Measurements on SiO2 (P3121) find a volume of 12.58 Å³/atom (diffraction). According to SevenNet-0 (machine-learned potential), orthorhombic silicon(IV) oxide (Pna2₁, orthorhombic) has a volume of 15.6 Å^3/atom.
According to r²SCAN, MoRe (Cmm2) has an average DOS within approximately ±0.2 eV of the Fermi level of 0.840 states/eV per atom.
According to HSEsol, rhombohedral Fe₃AsO₇ (R3m, rhombohedral) (spin-polarized, FM) has a net magnetic moment μ of 1.36 μB/atom.
At the LDA level, hexagonal B₂NP (P6̄m2, hexagonal) shows a volume of 12.9 Å^3/atom.